Calculated properties

orthorhombic FeS2, neutral S antisite on the Fe site (S_{Fe}), 24-atom supercell, S-rich conditions by LDA (remark: doubtful: it includes the strain energy of another functional's geometry) => defect formation energy 2.37 eV
Cu2MnSn (Cmcm), (001) surface, 8.6 Å film by r2SCAN => workfunction 4.34 eV
GaAl4Sb5 (Imm2), (100) surface, 6.5 Å film by HSE06 => conduction band minimum below the vacuum level 4.68 eV
TiTa2NbC4 (P-1, no. 2) by LAK => calculated energy band gap 0.00 eV
AlInGa2O6 (R3, no. 146) by MACE-MPA-0 (machine-learned potential) => polycrystalline shear modulus in the Voigt-Reuss-Hill approximation 84.92 GPa, polycrystalline Young's modulus (Hill) 220.7 GPa, maximum phonon frequency at Γ (simulation cell) 650.2 cm⁻¹, enthalpy of mixing ΔH_mix from the R32 end members InGaO3 and AlGaO3 6.295 meV/atom, Poisson's ratio (Voigt–Reuss–Hill average) 0.300, polycrystalline longitudinal sound velocity 7.002 km s⁻¹
LiGaCl4 (C2/m, no. 12) by PBE+D3(BJ) => cell length a 11.86 Å, lattice constant b 3.555 Å, c lattice constant 6.117 Å, ρ_calc 2.870 g/cc, mean NN distance 2.382 Å, ∠(a, c) of the conventional cell 101.5 °
Ga2AsP (Cm), (010) surface, 17.6 Å film by HSE06@PBE => calculated energy band gap 1.81 eV [measured: bulk Ga2AsP (alloy, F-43m): band gap 2.0 eV (300 K)]
KNaLi2Te2 (Pmma), (110) surface, 9.3 Å film by PBEsol => ionisation energy 4.28 eV
Mg2PtSi(10-10) (P63/mmc, no. 194), 3.7 Å thick by LDA (remark: doubtful: it includes the strain energy of another functional's geometry) => γ_surf 1.58 J/m2
InGa (Pm-3m, no. 221) by r2SCAN (remark: doubtful) => density of states within about 0.4 eV of the Fermi energy 0.464 states/eV per atom
Na2S (Pnma, no. 62) by PBEsol (remark: doubtful: it includes the strain energy of another functional's geometry) => formation energy per atom -1.04 eV atom⁻¹ [measured: Na2S (cubic, Fm-3m): formation enthalpy -372 kJ/mol, or -1.29 eV/atom (298 K)]
YCrO3(100) (Pnma, no. 62), 11.1 Å thick by RPBE (remark: not the ground state) => maximum local spin moment 2.750 Bohr magnetons
In2SeS (P3m1, no. 156), nanosheet, 2-layer slab by LDA => ionisation energy 5.95 eV
CdBe4S3Se2 (R3m, no. 160), neutral O interstitial defect (O_{i}), 40-atom simulation cell, with respect to the elemental phases by SevenNet-l3i5 (machine-learned potential) => defect formation energy -0.44 eV
ZrSnN2Cl2, nanosheet by BLYP => ionisation energy 7.04 eV
ZrTiN2 (R-3m), Hf substituting for Ti, 1 in 7 by PET-OMat-S (machine-learned potential) => substitution energy -0.29 eV
Ti4Sb3 (I-43d), Ga substituting for Sb, 1 in 12 by PBEsol => substitution energy 0.23 eV
CoRhAl(11-20) (P3m1, no. 156), 5.4 Å thick by PBEsol => magnetic moment per atom 0.61 μB/atom
Al5P3N2(11-20) (R3m, no. 160), 7.2 Å thick by r2SCAN => calculated energy band gap 1.90 eV
α-HGaO2(010), 4.5 Å thick by PBE => calculated Eg (direct) 2.912 eV [measured: HGaO2 (α, orthorhombic, Pnma): optical gap 5.27 eV (direct allowed, sol-gel film on quartz annealed at 300 C, UV-VIS absorption)]
Ta2Mo (Fmmm, no. 69) by EAM (force field) => polycrystalline shear modulus in the Voigt-Reuss-Hill approximation 81.37 GPa, polycrystalline Young's modulus (Hill) 216.9 GPa, Poisson's ratio (Voigt–Reuss–Hill average) 0.333, polycrystalline longitudinal sound velocity 4.677 km s⁻¹, polycrystalline shear wave velocity 2.341 km s⁻¹, θD from elastic constants 303.7 K
TaSe2 (P63/mmc, no. 194), P on the Se site (P_{Se}), site fraction 1/16 by PET-MAD-S 1.6 (machine-learned potential) (remark: doubtful: it includes the strain energy of another functional's geometry) => substitution energy 1.20 eV
BiSbTe3 (P2/m, no. 10), nanosheet, 1-layer slab by PBE+D3(BJ) => formation energy per atom -0.09 eV atom⁻¹
CoFe(110) (Pm-3m, no. 221), 9.9 Å thick by PBEsol => density of states within about 0.2 eV of the Fermi energy 0.679 states/eV per atom, spin polarization P close to the Fermi level -54.77 %, maximum local spin moment 2.837 Bohr magnetons
W2GeSi3(010) (Amm2, no. 38), 9.1 Å thick by PBE => density of states within about 0.2 eV of the Fermi energy 0.521 states/eV per atom
Hf2Ta2VC5 (R3m, no. 160), N on the C site (N_{C}) (site 4 of 5), 20% N doping by WC => density of states within about 0.4 eV of the Fermi energy 0.306 states/eV per atom
NbTaSi2 (Pmm2), As substituting for Si (next to 2 Nb, 6 Si and 4 Ta), 6.25% As by PBEsol => cell length a 3.229 Å, lattice constant b 3.943 Å, c lattice constant 4.935 Å, avg. dopant–NN distance (12 neighbors) 2.884 Å, change in average atomic volume 0.477 %
BaFe2Al9 (P6/mmm, no. 191), Au on the Fe site (Au_{Fe}), 25% Au doping by rSCAN => density of states within about 0.4 eV of the Fermi energy 0.334 states/eV per atom
AlInS3 (R3c, no. 161) by PBEsol => polycrystalline longitudinal sound velocity 5.854 km s⁻¹, polycrystalline shear wave velocity 3.097 km s⁻¹, θD from elastic constants 384.5 K
3C-SiC(110) (F-43m, no. 216), hydrogen-terminated film, 6.2 Å thick by PBEsol => conduction band minimum below the vacuum level 2.80 eV
GeSi3C3Sn (P3m1), neutral Si vacancy (next to 4 C), 32-atom cell by PBE+D3(BJ) => density of states within about 0.4 eV of the Fermi energy 0.162 states/eV per atom
GeCu2O4 (Fddd, no. 70), In on the Ge site (In_{Ge}), site fraction 1/4 by PBEsol => density of states within about 0.4 eV of the Fermi energy 0.504 states/eV per atom